[r²SCAN+D4] ordered BiOBr0.5Cl0.5 (P4mm, No. 99): calculated E_gap = 2.76 eV
[DFT-HSE06] ceria (CeO2) (Fm-3m, No. 225): calculated E_gap = 3.63 eV [experiment: band gap 3.2 eV (fluorite, single crystal, UV-visible absorption)]
[DFT-HSE06] Cd2ZnS3 (Imm2): calculated E_gap = 2.40 eV
[r²SCANh] zinc indium tin phosphide ZnIn2SnP4 (I-4, No. 82): calculated E_gap = 1.58 eV
[GW (G0W0 from r²SCAN)] In2AlN3 (Cmc21), start: r²SCAN: calculated E_gap = 2.25 eV
[DFT-HSE06] strontium lanthanum gallium oxide SrLaGaO4 (P212121, No. 19): calculated E_gap = 5.43 eV
[DD-r²SCANH with spin-orbit coupling] Cu2CdSiTe2Se2 (Fmm2): calculated E_gap = 1.07 eV
[DFT-HSE06] zinc indium tin oxide ZnIn2SnO6 (R3, No. 146): calculated E_gap = 3.04 eV